DFT results

TPSS gives ZnNi2O4 spinel (FM spin arrangement) a N(E) within ~0.4 eV of EF of 0.473 states/eV per atom, a spin polarisation near the Fermi level of 97.54 % and a highest spin moment of any atom of 0.826 Bohr magnetons.
SevenNet-0 (machine-learned potential) gives ReSTe [#216] (biaxial ε∥ = -0.75%, (001) plane) an atomic volume of 23 Å³ per atom. Experimentally, unstrained ReSTe (F-43m) has a volume of 21.19 Å³/atom (diffraction).
r2SCAN gives a sheet of GeSe2 (+1.6% biaxial strain in its plane) a computed minimum direct energy gap of 0.733 eV.
PET-OMAD-S (machine-learned potential) predicts that TaSiC2 [#160] has a lowest zone-center optical phonon frequency (negative if imaginary) of 139.0 1/cm.